Simulation summary

formula  space group  system  functional  remark  result  lab value
Hf₃Ti₃In₂  C222  -  HISS  doubtful: the average over energy may be far from the value at the Fermi level itself, and can even change the other way  density of states within about 0.4 eV of the Fermi energy 0.593 states/eV per atom  -
Sn₂Ge₃Si₃  Pm  -  AM05  -  density of states within about 0.4 eV of the Fermi energy 0.058 states/eV per atom  -
GeCd2Zn3O6  R3  -  DFT (LDA)  doubtful: it includes the strain energy of another functional's geometry  E_f -1.47 eV atom⁻¹  -
TaAu₃Al₂  P4/mmm  -  SevenNet-0 (machine-learned potential)  -  average volume per atom 17.2 Å^3/atom  -
Cs2NaAlCl6  Fm-3m  -  DFT-PBEsol  -  average volume per atom 26.5 Å^3/atom  -
CaRuPb₂O₆  R3̄  -  revTPSS  -  magnetization M 0.18 Bohr magnetons per atom  -
TaNb2Ru2N5  P3m1  -  optB88-vdW  -  E_f -0.46 eV atom⁻¹  -
BaAgP  P6₃/mmc  -  HSEsol  -  theoretical smallest valence-to-conduction band gap at the same k-point 1.036 eV  -
SnV₂O₆  C2/c  -  DFT-HSE06  -  theoretical electronic band gap 1.32 eV  -
ZrScInAl  I4/mmm  -  DFT-r2SCAN  -  crystal density 5.600 g/cm3; nearest-neighbor distance averaged over all atoms 2.996 Å; unit cell dimension a 4.375 Å; lattice constant c 17.23 Å; average bond length from Zr to its 12 closest atoms 3.079 Å; average bond length from Sc to its 12 closest atoms 3.080 Å  -
chalcopyrite CuAlSe₂  I4̄2d  -1% (100) biaxial strain  SevenNet-0 (machine-learned potential)  -  average volume per atom 22.1 Å^3/atom  unstrained CuAlSe2 (I-42d): volume = 21.54 Å³/atom (diffraction)
LaAlWO₆  P312  -  DFT-PBEsol  -  electron effective mass m* 1.17 m_0  -
HgCu₃S₃Te  R3m  -  SevenNet-l3i5 (machine-learned potential)  -  c44 4.51 GPa; VRH Poisson's ratio 0.450; longitudinal acoustic velocity (polycrystalline average) 3.609 km s⁻¹; polycrystalline shear wave velocity 1.088 km s⁻¹; elastic-constant Debye temperature TD 134.0 K  -
Ga₂GeTe  I4̄2d  -  DFT-PBEsol  -  c33 81.40 GPa; c44 38.10 GPa; VRH Poisson's ratio 0.255; longitudinal acoustic velocity (polycrystalline average) 4.135 km s⁻¹; polycrystalline shear wave velocity 2.372 km s⁻¹; elastic-constant Debye temperature TD 263.9 K  -
delafossite CuGaO₂  -  +0.5% (101̄0) biaxial strain  DFT-HSE06  -  theoretical electronic band gap 2.37 eV  unstrained CuGaO2 (R-3m): band gap = 2.55 eV (powder, optical absorption)
RbBrF₆  R3̄m  +1.5% (101̄0) biaxial strain  DFT-HSE06  -  lattice constant c 7.924 Å; crystal density 3.231 g/cm3; nearest-neighbor distance averaged over all atoms 2.005 Å; minimum first-shell distance around F 1.861 Å; distance from F to its farthest first-shell neighbor 1.862 Å; lattice strain perpendicular to the (101̄0) planes -0.948 %  -
Be₂PN₃  Cmc2₁  -  DFT-PBEsol  -  theoretical smallest valence-to-conduction band gap at the same k-point 4.911 eV  -
Sn₂CGe  P3m1  -  DFT (LDA)  -  E_f 0.72 eV atom⁻¹  -
Pb2SnS2Te  P-3m1  -  DFT-HSE06  -  E_f -0.42 eV atom⁻¹  -
TaZr₂Mn  Immm  -  DFT-r2SCAN  without LO-TO splitting  ω_max(Γ) 259 cm-1  -
VPdSi  P6₃mc  keeping the VCoSi lattice  DFT-HSE06  -  density of states within about 0.2 eV of the Fermi energy 0.544 states/eV per atom  -
Ta2NbWO6  R3  -  DFT-PBEsol  doubtful: the cell and its end members may not have kept one structure  enthalpy of mixing ΔH_mix from the R3 end members Nb₃WO₆ and Ta₃WO₆ -6.419 meV atom⁻¹  -
PbGe2Si5  Cm  -  vdW-DF3-opt2  -  average volume per atom 23.0 Å^3/atom  -
Hg₂Mg₂S₃Se  Pmm2  -  DFT-r2SCAN  -  theoretical smallest valence-to-conduction band gap at the same k-point 1.252 eV  -
AsSBr  P21/m  -  HSE06+D3  -  unit cell dimension a 6.299 Å; lattice constant b 3.710 Å; lattice constant c 6.720 Å; crystal density 3.953 g/cm3; nearest-neighbor distance averaged over all atoms 2.430 Å; lattice angle β of the conventional cell 90.89 degrees  -
HfTaPd₁₀  C2/m  -  DFT (LDA)  doubtful: it includes the strain energy of another functional's geometry  E_f -0.52 eV atom⁻¹  -
MgBeSbH  P3m1  -  DFT-PBEsol  -  density of states within about 0.2 eV of the Fermi energy 0.130 states/eV per atom; isotropic shear modulus μ (Hill approximation) 25.41 GPa; isotropic Young's modulus in the Voigt–Reuss–Hill (VRH) scheme 66.66 GPa; c11 101.8 GPa; c12 61.48 GPa; c13 28.53 GPa  -
Zr₂MoIn  P4/mmm  -  DFT-r2SCAN  -  average volume per atom 20.5 Å^3/atom  -
HgZnS₂  Pna2₁  +2% biaxial strain in (001), no Poisson relaxation  DFT-r2SCAN  without LO-TO splitting  ω_max(Γ) 307 cm-1  -
Y₂AsTe  R3̄m  keeping the Y₂PTe lattice  DFT-HSE06  -  theoretical electronic band gap 0.00 eV  -
GaN  -  +2% (112̄0) biaxial strain  DFT-PBEsol  -  zero-frequency electronic refractive index (directional average) 2.471  unstrained GaN (P63mc): refractive index = 2.5 (298 K)
InP  P6₃/mmc  -  DFT (LDA)  -  density of states within about 0.4 eV of the Fermi energy 0.358 states/eV per atom; highest phonon frequency at q = 0 for the cell used in the calculation 255.2 cm-1  -